Calculated properties

Task: estimate the DFT-LDA result for AsNiPt in P4/nmm (on the lattice of RhNiAs).
Answer: calculated energy gap 0.00 eV

Q: What does DFT-LDA give for Bi3GeSbTe7 in P3m1 (-2.4% uniaxial strain along [11-20])?
A: The calculated energy gap is 0.25 eV.

Q: What does HSE06@PBE give for Cd2SSe in P3m1 (-1% biaxial strain in the (0001) plane)?
A: The calculated energy gap is 1.42 eV.

Task: estimate the DFT-LDA result for O2Sc2Se in I-4m2.
Answer: calculated energy gap 0.70 eV

Task: estimate the non-SCC DFTB+LJ (tight binding) result for h-BN in P63/mmc.
Answer: calculated energy gap 3.41 eV
As measured, it has an optical gap of 5.96 eV (deep-UV photoluminescence).

Task: estimate the HSE06@PBE result for rock-salt MgSe in Fm-3m.
Answer: calculated energy gap 2.70 eV
When MgSe (zinc blende, F-43m) is measured, the band gap is 4.05 eV (300 K).

Q: What does GW (G0W0@PBE) give for ordered Sn0.5Ge0.5O2 in F-43m?
A: The calculated energy gap is 4.21 eV.

Task: estimate the DFT-LDA result for As7Ga5In2 in R3m (-1% biaxial strain in the (0001) plane).
Answer: calculated energy gap 0.00 eV

Q: What does LDA (VWN) give for a sheet of W2Se3Te (+1% biaxial strain in its plane)?
A: The calculated energy gap is 1.30 eV.

Task: estimate the HSE06@PBE result for ordered K0.25Li0.75H2N in I-4 (on the lattice of AgLi3H8N4).
Answer: calculated energy gap 4.31 eV

Task: estimate the PW91 result for cubic perovskite Br3CsPb (-0.8% uniaxial strain along [111]).
Answer: calculated energy gap 1.69 eV

Task: estimate the DFT-LDA result for an isolated sheet of S3Se3Sn2Ti (remark: doubtful: the gap is so narrow that the bands may be crossed or inverted).
Answer: calculated energy gap 0.02 eV

Task: estimate the r²SCAN+D3(BJ) result for TaMoS3Se in P3m1 (+0.5% biaxial strain in the (0001) plane).
Answer: calculated energy gap 0.00 eV

Task: estimate the GLLB-SC result for ordered Na0.5Li0.5Ta0.5Nb0.5O3 in R3 (-2.4% biaxial strain in the (0001) plane, other dimensions held).
Answer: calculated energy gap 5.77 eV

Q: What does mBJ give for sinoite (N2OSi2) (-3% biaxial strain in the (001) plane)?
A: The calculated energy gap is 7.13 eV.

Task: estimate the PBE0@PBE result for ordered Mg0.25Zn0.75O in I-42m (-1.2% biaxial strain in the (001) plane).
Answer: calculated energy gap 3.84 eV
Experimentally, Mg0.25Zn0.75O (alloy, P63mc) has a band gap of 3.83 eV (film, optical absorption).